Calculated properties

1. UScBiO$_6$ (space group #163): r2SCAN meta-GGA volume 14.5 Å³/atom
2. SrSm2Al2O7 (space group I4/mmm): r2SCAN meta-GGA volume 11.4 Å³/atom
3. Fe$_3$MnO$_5$ (space group #63): r2SCAN+U volume 10.2 Å³/atom
4. ZnHg$_4$Te$_5$ (space group #160): r2SCAN+rVV10 volume 33.4 Å³/atom
5. TaLi$_4$N$_3$ (space group #73): r2SCAN meta-GGA volume 10.4 Å³/atom; vs lab value: volume = 10.57 Å³/atom (diffraction)
6. Pb$_2$RbBr$_5$ (space group #140): r2SCAN+rVV10 volume 31.7 Å³/atom; vs lab value: volume = 32.05 Å³/atom (diffraction)
7. AgLa$_3$SiS$_7$ (space group #173): r2SCAN meta-GGA volume 23.1 Å³/atom; vs lab value: volume = 22.67 Å³/atom (293 K, diffraction)
8. Sn$_2$ZrBa$_3$O$_9$ (space group #164): r2SCAN meta-GGA volume 14.3 Å³/atom
9. Ca2SnBr6 (space group P-31m): r2SCAN+rVV10 volume 32.8 Å³/atom
10. CrAlMnO$_4$ spinel (space group #74): r2SCAN+U volume 10.3 Å³/atom
11. InSb$_2$S$_4$Cl (space group #12): r2SCAN+rVV10 volume 24.3 Å³/atom; vs lab value: volume = 24.32 Å³/atom (293 K, diffraction)
12. U$_3$O$_{10}$H$_2$ (space group #2): r2SCAN meta-GGA volume 14.4 Å³/atom; vs lab value: volume = 14.16 Å³/atom (diffraction)
13. elpasolite UNaCs$_2$Cl$_6$: r2SCAN+U volume 33.0 Å³/atom
14. InMnCuTe$_3$ (space group #8): r2SCAN+rVV10 volume 30.1 Å³/atom
15. GaIn$_3$F$_6$ (space group #69): r2SCAN meta-GGA volume 17.8 Å³/atom
16. BaTh(PO4)2 (space group C2/c): r2SCAN meta-GGA volume 13.6 Å³/atom
17. lead zirconate titanate 50/50 (Pb$_2$ZrTiO$_6$) (space group #99): r2SCAN meta-GGA volume 13.8 Å³/atom
18. CaMn(SeO4)2 (space group I-4m2): r2SCAN+U volume 13.0 Å³/atom
19. TiLi$_2$Cs$_2$O$_4$ (space group #2): r2SCAN meta-GGA volume 17.1 Å³/atom
20. Sn$_6$SiO$_8$ (space group #216): r2SCAN meta-GGA volume 18.5 Å³/atom; vs lab value: Sn6SiO8 (P63mc): volume = 18.77 Å³/atom (diffraction)
21. Nb$_2$Mg$_2$O$_7$ (space group #12): r2SCAN meta-GGA volume 13.5 Å³/atom
22. double perovskite GdSr$_2$SbO$_6$: r2SCAN meta-GGA volume 14.3 Å³/atom
23. NiP3 (space group Im-3): r2SCAN meta-GGA volume 14.8 Å³/atom; vs lab value: volume = 14.92 Å³/atom (diffraction)
24. tungsten dioxydifluoride (WO$_2$F$_2$) (space group #63): r2SCAN+rVV10 volume 12.4 Å³/atom